Calculated properties

MgGeP2O8 (C2/m) by r2SCAN+D3(BJ)-ATM (remark: without LO-TO splitting) -> highest-frequency Γ mode without LO–TO splitting 1255 cm⁻¹
FrCdCl3 (Pm-3m), shear strain of +2.25% between the [110] and [001] directions by r2SCAN meta-GGA -> computed min. direct gap 2.783 eV
YSbO2F2 (P-4m2) by TM -> formation enthalpy -2.81 eV per atom
Hg4ZnS2Te3 (R3m), on the lattice of Cd4ZnS2Te3 by PET-MAD-S 1.6 (machine-learned potential) (remark: without LO-TO splitting) -> highest-frequency Γ mode without LO–TO splitting 272 cm⁻¹
InAl2As2Sb (Pm) by r2SCAN meta-GGA -> unit cell dimension a 7.325 Å, lattice constant b 4.213 Å, c 10.33 Å, density ρ 4.588 g/cm^3, mean distance to the closest neighbouring atom 2.540 Å, β angle of the conventional unit cell 90.35 °
SrLa2 (I4/mmm) by DFT-LDA -> formation enthalpy 0.07 eV per atom
HfMnAuRh (F-43m) by SCAN -> computed VBM–CBM gap 0.00 eV
BaHOCl (P63mc) by SG4 -> frequency of the lowest Γ-point optical mode (negative values denote imaginary frequencies) 24.38 cm⁻¹, mean clamped-ion dielectric constant 2.839, long-wavelength refractive index n_∞ averaged over polarisation directions 1.685, Δn (n_e − n_o) -0.024
ordered Ga0.4Al0.2In0.4As (R3m), in the unit cell of Ga2AlIn2Sb5 by DFT (PBEsol) (remark: without LO-TO splitting) -> highest-frequency Γ mode without LO–TO splitting 281 cm⁻¹
Fe2NiSn (F-43m) by DFT (PBEsol) -> single-crystal elastic constant C12 161.0 GPa, single-crystal elastic constant C44 104.8 GPa, maximum spin magnetic moment on a single atom 2.732 μ_B, Poisson's ratio ν_H in the Hill approximation 0.367
beta-gallium oxide (C2/m), -4.5% (001) biaxial strain, out-of-plane dimension fixed by MS-B86bl -> computed VBM–CBM gap 3.25 eV [measured: unstrained Ga2O3 (C2/m): band gap = 4.9 eV (direct)]
Y3Fe2Zn (P4/mmm) by PET-OMat-S (machine-learned potential) (remark: without LO-TO splitting) -> highest-frequency Γ mode without LO–TO splitting 176 cm⁻¹
SnTiO3 (P21/m) by r2SCAN meta-GGA (remark: without LO-TO splitting) -> highest-frequency Γ mode without LO–TO splitting 797 cm⁻¹ [measured: SnTiO3 (R-3): highest zone-centre phonon = 706 cm⁻¹ (powder, 300 K, Raman)]
Mg5C (R-3m) by r2SCAN+SOC -> computed VBM–CBM gap 0.00 eV
In4SnO8 (C2/m) by DFT (PBEsol) -> polycrystalline shear modulus in the Voigt-Reuss-Hill approximation 32.00 GPa, VRH-averaged elastic modulus E 81.75 GPa, Poisson's ratio ν_H in the Hill approximation 0.278, isotropic aggregate V_P 4.061 km/s, transverse acoustic velocity v_T in polycrystalline form 2.254 km/s
NaPt2Se3 (R-3m) by r2SCANh -> computed min. direct gap 1.337 eV
Ca2ThTe4 (Cmmm) by SevenNet-0 (machine-learned potential) -> volume per atom 37.4 Å3/atom
BeCu2Cl4 (I-42m), at 4 GPa by HSE03 -> frequency of the lowest Γ-point optical mode (negative values denote imaginary frequencies) 59.56 cm⁻¹
LuZn2In (Fm-3m) by r2SCAN meta-GGA -> formation enthalpy -0.25 eV per atom
La2Pd2O3N (Fmmm) by MACE-MPA-0 (machine-learned potential) -> frequency of the lowest Γ-point optical mode (negative values denote imaginary frequencies) -222.3 cm⁻¹
KInW2O8 (P-3m1) by DFT (PBEsol) (remark: doubtful) -> CBM effective mass 2.87 m_0
HgTe (P3221) by HSE06 hybrid DFT -> computed min. direct gap 1.502 eV [measured: HgTe (F-43m): band gap = 0 eV (a semimetal, at an unstated temperature)]
CdO (cadmium oxide) (Cmc21) by HSE06 hybrid DFT -> computed VBM–CBM gap 1.11 eV [measured: CdO (Fm-3m): optical gap = 2.5 eV (direct)]
Zr4SiC2P (P-6m2) by r2SCAN meta-GGA -> phonon contribution to the basal-plane electrical resistivity at room temperature 34.39 μΩ-cm, phonon resistivity ρ_ph parallel to c at room temperature 163.9 μΩ-cm, electron-phonon coupling constant λ 0.481, mean free path of electrons at room temperature 4.943 nm
ordered SrSnAs0.75P0.25 (Cm) by MACE-MPA-0 (machine-learned potential) (remark: doubtful: the cell and its end members may not have kept one structure) -> mixing enthalpy with respect to Cmcm SrSnAs and Cmcm SrSnP 12.42 meV atom⁻¹
MgAg2GeO4 (I-4) by rMS-RPBEl (remark: doubtful: it includes the strain energy of another functional's geometry) -> formation enthalpy -1.20 eV per atom
LaCuS2 (Pmma) by PBEsol0 -> computed min. direct gap 1.916 eV
ordered Ga2Si0.5Ge0.5Se (I-4) by HSE06 hybrid DFT -> formation enthalpy -0.33 eV per atom
Ta2Ti3C2N3 (P-6m2) by DFT (PBEsol) -> single-crystal elastic constant C13 100.5 GPa, single-crystal elastic constant C33 757.6 GPa, single-crystal elastic constant C44 59.79 GPa, maximum spin magnetic moment on a single atom 0.124 μ_B, Poisson's ratio ν_H in the Hill approximation 0.301, isotropic aggregate V_P 7.037 km/s
TiNbSb (I4mm) by r2SCAN meta-GGA -> near-Fermi-level density of states (DOS, window half-width ≈ 0.2 eV) 0.557 states/eV per atom, mean magnitude of the group velocity on the Fermi surface 3.912 10⁵ m/s, directionally averaged bare plasma frequency 3.892 eV, in-plane Drude plasma frequency 3.625 eV, free-carrier plasma energy in the c direction 4.378 eV, mean ρ_0 × λ over crystal directions 15.30 10⁻¹⁶ Ω m²
BaIrF6 (barium hexafluoroiridate(IV)) (R-3m), (11-20) plane strained biaxially by +1.5% by DFT (PBEsol) -> volume per atom 14.7 Å3/atom [measured: unstrained BaIrF6 (R-3): volume = 14.38 Å³/atom (293 K, diffraction)]
CaReF6 (R-3), -2% biaxial strain in the (11-20) plane by DFT (PBEsol) (remark: without LO-TO splitting) -> highest-frequency Γ mode without LO–TO splitting 655 cm⁻¹